DFT results

Be2YN2Cl (space group P-6m2) / PET-OMAD-S+D3(BJ) (machine-learned potential) / formation energy from the elements: -1.19 eV/atom
V3MoW2Si3 (space group I4mm, #107) / MS2 (remark: doubtful: it includes the strain energy of another functional's geometry) / formation energy from the elements: -0.15 eV/atom
Ru2WTa (space group Pmmm, #47) / PBE / formation energy from the elements: -0.05 eV/atom
epsilon-HfH2 (space group I4/mmm) / r²SCAN / formation energy from the elements: -0.53 eV/atom [measured: formation enthalpy = -133 kJ/mol, or -0.459 eV/atom (298 K)]
TaCa2ScO6 (space group Pmm2, #25) / r2SCAN+rVV10 (remark: doubtful: it includes the strain energy of another functional's geometry) / formation energy from the elements: -3.42 eV/atom
HfYC2 (space group R-3m, #166) / r2SCAN+SOC / formation energy from the elements: -0.65 eV/atom
Pb2NbCGe2 (space group P3m1, #156) / r²SCAN (remark: doubtful: it includes the strain energy of another functional's geometry) / formation energy from the elements: 0.73 eV/atom
HgIr4Zr (space group F-43m, #216) / LDA / formation energy from the elements: -0.22 eV/atom
CrTaC2 (space group P4/mmm, #123) / r²SCAN / formation energy from the elements: -0.36 eV/atom
Pb2ZrTiO6 (space group I4mm) / PBE (remark: doubtful: it includes the strain energy of another functional's geometry) / formation energy from the elements: -2.35 eV/atom
CaAl2Si2-type Mg2BaAs2 (space group P-3m1, #164) / PBE / formation energy from the elements: -0.96 eV/atom
tetradymite-type Sb2SeTe2 / RPBE+D3 (remark: doubtful: it includes the strain energy of another functional's geometry) / formation energy from the elements: -0.19 eV/atom
ordered Mg0.5Zn0.5Se (space group R-3m, #166) / PBE / formation energy from the elements: -0.80 eV/atom
ordered Mg0.5Cd0.5GeO2 (space group Pm, #6) / PBE / formation energy from the elements: -1.39 eV/atom
Cd3AsSb (space group Pm-3m, #221) / vdW-DF-C09 / formation energy from the elements: 0.42 eV/atom
YScNi2Ga10 (space group Pmmm) / MACE-MPA-0 (machine-learned potential) / formation energy from the elements: -0.47 eV/atom
PtVSe2Te2 (space group P2/m, #10) / PBE+D3(BJ) / formation energy from the elements: -0.34 eV/atom
SnAuLu (space group F-43m, #216) / PBEsol / formation energy from the elements: -0.80 eV/atom
TaVGe2Si2 (space group C2, #5) / PBE / formation energy from the elements: -0.25 eV/atom
Ga5BN4P2 (space group P3m1, #156) / r2SCAN+rVV10 (remark: doubtful: it includes the strain energy of another functional's geometry) / formation energy from the elements: -0.48 eV/atom
Li3LaPBi (space group P3m1) / r²SCAN / formation energy from the elements: -0.97 eV/atom
ZrHfPbBaO6 (space group Pmmm, #47) / PBEsol / formation energy from the elements: -2.95 eV/atom
Al5B2N7 (space group R3m, #160) / PET-OMat-S (machine-learned potential) / formation energy from the elements: -1.13 eV/atom
NbWSSe3 (space group P3m1) / rev-vdW-DF2 / formation energy from the elements: -0.80 eV/atom
AuNiSn2 (space group P-31m) / PBE / formation energy from the elements: -0.09 eV/atom
ordered Ti0.5Hf0.5C (space group P63mc, #186) / r²SCAN (remark: doubtful: it includes the strain energy of another functional's geometry) / formation energy from the elements: -0.51 eV/atom
Sr2CsAsI2 (space group P-6m2, #187) / PBEsol / formation energy from the elements: -1.47 eV/atom
YTaO4 (space group P-4m2) / r²SCAN (remark: doubtful: it includes the strain energy of another functional's geometry) / formation energy from the elements: -3.33 eV/atom [measured: YTaO4 (M' monoclinic, P2/c): formation enthalpy = -2067 kJ/mol (powder, 298 K, oxide melt solution calorimetry with literature oxide enthalpies)]
ZnAlInO4 (space group R3m, #160) / PBE (remark: doubtful: it includes the strain energy of another functional's geometry) / formation energy from the elements: -1.97 eV/atom
FeVRb2F8 (space group P2/c, #13) / PBE+U / formation energy from the elements: -3.04 eV/atom
CaCdGeP2 (space group P63mc) / LDA (remark: doubtful: it includes the strain energy of another functional's geometry) / formation energy from the elements: -0.45 eV/atom
MoW2Se9 (space group Cmmm, #65) / PBE (remark: doubtful: it includes the strain energy of another functional's geometry) / formation energy from the elements: 0.15 eV/atom